With DFT-PBEsol, we obtain for NaScRuH6 (space group F-43m, cubic) an elastic constant C44 of 50.44 GPa, a Poisson's ratio (Hill average) of 0.226, a longitudinal speed of sound in a polycrystal of 6.157 km/s, a transverse speed of sound in a polycrystal of 3.663 km/s and an elastic Debye temperature of 597.3 K.
Calculations on SnMoS4 (space group Cm) with r2SCAN+rVV10 yield a density of 4.616 g/cm³, a mean distance to the nearest neighbour of 2.449 Å, a lattice constant a of 11.95 Å, a lattice constant b of 3.378 Å, a lattice constant c of 6.192 Å and a β of the conventional cell of 99.11 °.
Calculations on HfSi5N8 (space group F-43m, cubic) with DFT-PBEsol yield a mean electron mass of 0.49 m_e.
Calculations on MgZn4Se2Te3 (space group R3m, rhombohedral) (uniaxial [11-20] strain of -2%) with DFT-HSE06 yield a calculated band gap of 1.52 eV.
Calculations on KBiSTe (space group R3m, rhombohedral) with DFT (LDA) yield a shear modulus (Hill average) of 20.86 GPa, a Young's modulus (Hill average) of 52.90 GPa, an elastic constant C11 of 71.84 GPa, an elastic constant C12 of 22.35 GPa and an elastic constant C13 of 25.49 GPa.
Calculations on Co2IrNi (space group P4/mmm) with MACE-MPA-0 (machine-learned potential) (remark: without LO-TO splitting) yield a top optical phonon of 210 cm-1.
With rVV10, we obtain for NbSn2Te3SSe2 (space group Cm) a density of states within about 0.2 eV of the Fermi level of 0.469 states/eV per atom, a shear modulus (Hill average) of 9.27 GPa, a Young's modulus (Hill average) of 24.25 GPa and a Poisson's ratio (Hill average) of 0.308.
Calculations on SiGe4C3 (space group I-42m, tetragonal) (ε_biax = +3% in the (100) plane) with vdW-DF yield a volume of 15.9 Å³/atom.
With DFT-HSE06, we obtain for TiVRh (space group P2/c, monoclinic) (pressure: 10 GPa) a calculated band gap of 0.00 eV.
With HISS, we obtain for Fe8Co4PbGe3 (space group P-43m) a net moment of 1.95 μB/atom.
With DFT-HSE06, we obtain for FePtO4 (space group Imm2, orthorhombic) (remark: doubtful) a calculated smallest direct gap of 1.492 eV.
With DFT-HSE06, we obtain for monoclinic Ba2BiTaO6 (ε_biax = +1.5% in the (010) plane) a calculated smallest direct gap of 3.554 eV, an energy relative to the unstrained cell of 4.821 meV/atom and a mean in-plane stress, positive in tension of 3.478 GPa. When Ba2BiTaO6 (R-3) is measured, the band gap is 3.2 eV (film, 40 nm, optical absorption).